First-principles data

Task: estimate the DFT (r2SCAN) result for ordered Zr0.5Ti0.5Ge [Amm2] (remark: doubtful: it includes the strain energy of another functional's geometry).
Answer: ΔEf -0.55 eV/atom

Task: estimate the DFT (r2SCAN) result for Sn at the In position in fluorite-type PtIn2 (substituted fraction x = 1/16).
Answer: lattice parameter a 6.412 Å, ⟨d⟩ from the doped site to its 4 NNs 2.743 Å and relative change in mean atomic volume 0.062 %

Q: What does PET-OMat-S (machine-learned potential) give for neutral antisite In on the Ga sublattice in ordered In0.5Ga0.5AlO3 [R3] (40-atom cell, chemical potentials of the pure elements)?
A: The E_form is 0.97 eV.

Q: What does DFT (r2SCAN) give for the (001) facet of zinc metastannate (ZnSnO3) [C2/m] (17.6-Å-thick slab)?
A: The ionization potential is 7.97 eV.

Q: What does DFT (PBE) give for a thin film exposing the (110) face of sodium thallide (NaTl) (thickness t ≈ 8 Å)?
A: The lattice parameter a is 3.847 Å, the b lattice parameter is 5.440 Å, the average distance from each atom to its closest neighbor is 3.280 Å and the z_max − z_min of the atomic positions is 5.667 Å.

Task: estimate the RPBE result for Mo at the Ta position (site 3 of 3) in Ta5NbC6 [Pmmm] (dopant: Mo, 20%).
Answer: DOS within ~0.4 eV of EF 0.381 states/eV per atom

Task: estimate the DFT (PBE) result for BaSrRuO4 [I4mm].
Answer: lattice parameter a 3.933 Å, unit-cell edge length c 13.23 Å, density 6.329 g cm⁻³, average distance from each atom to its closest neighbor 2.180 Å and mean nearest-neighbour (NN) distance of ruthenium for a coordination number of 6 2.011 Å

Task: estimate the DFT-LDA result for the (100) facet of PdNi [C2/m] (17.1-Å-thick slab).
Answer: DOS within ~0.2 eV of EF 1.658 states/eV per atom, spin polarisation near the Fermi level -77.39 % and maximum local spin moment 0.847 μB

Task: estimate the PBE+D3(BJ) result for an isolated sheet of 4H(b)-tantalum diselenide (5-layer slab) (remark: doubtful).
Answer: cleavage energy Ecl 0.66 J m-2

Task: estimate the DFT-LDA result for the (100) facet of FeCoNi [Imm2] (4.8-Å-thick slab).
Answer: maximum local spin moment 2.736 μB

Q: What does PBE0@PBE give for the (11-20) facet of MgZn2S2Se [P3m1] (7.8-Å-thick slab)?
A: The calculated band gap is 4.31 eV.

As measured, TaS2 (P63/mmc) has a work function of 5.6 eV.
Task: estimate the DFT-LDA result for a sheet of 3R-TaS2 [R3m] (1 layer).
Answer: vacuum work function 6.15 eV

Task: estimate the DFT (PBEsol) result for the (110) facet of zinc blende Si0.5Ge0.5 [F-43m] (9.8 Å slab, dangling bonds saturated with H).
Answer: centre-to-centre vertical distance between the film's highest and lowest atoms other than hydrogen 7.804 Å and shortest distance between non-H atoms 2.390 Å

Q: What does RPBE give for the (010) surface of CoAuSe4 [P21/c] (12.0 Å film)?
A: The DOS within ~0.2 eV of EF is 0.562 states/eV per atom, the spin polarisation near the Fermi level is -4.84 % and the maximum local spin moment is 1.116 μB.

Q: What does DFT (PBE) give for ordered Ba0.5Ca0.5Al3.5Ga0.5 [P2]?
A: The ΔEf is -0.23 eV/atom.

Task: estimate the r²SCAN+SOC result for P substituting for S in Cu2S [Cmcm] (1 in 8).
Answer: energy of substitution 0.74 eV

Q: What does hybrid DFT (HSE06) give for ordered Mg0.5Cd0.5S0.5Se0.5 [P3m1]?
A: The calculated largest gap near EF is 2.782 eV and the calculated occupied-unoccupied gap is 2.782 eV.

Task: estimate the PET-MAD-S 1.6 (machine-learned potential) result for the (11-20) facet of ordered In0.4Ga0.2Al0.4P [R3m] (4.0-Å-thick slab).
Answer: surface formation energy 0.66 J m-2

Q: What does DFT (PBE) give for a neutral Ga vacancy (site 5 of 5) in Ga5Al2P2As5 [Cm] (42-atom supercell) (remark: doubtful: the moment doesn't fit the electron count, so bands are partly filled on this k-mesh)?
A: The net magnetic moment of the simulation cell (spin only) is 1.222 μB and the maximum local spin moment is 0.165 μB.

Task: estimate the DFT (PBE) result for Zn3Pb [Pm-3m].
Answer: bulk modulus 45 GPa

Task: estimate the r²SCAN+rVV10 result for TaNbW2SSe7 [Pm].
Answer: DOS within ~0.4 eV of EF 0.330 states/eV per atom

Task: estimate the SevenNet-l3i5 (machine-learned potential) result for Sb at the Te position in ordered MgS0.75Te0.25 [P3m1] (substituted fraction x = 1/4).
Answer: energy of substitution 1.48 eV

Task: estimate the hybrid DFT (HSE06) result for an isolated sheet of ordered CrSiTe0.5S2.5 (remark: not the ground state).
Answer: maximum local spin moment 3.183 μB

Task: estimate the DFT (r2SCAN) result for Sb at the Sn position (site 3 of 4) in Pd4AuAgSn4 [Pm] (dopant: Sb, 12.5%).
Answer: DOS within ~0.4 eV of EF 0.302 states/eV per atom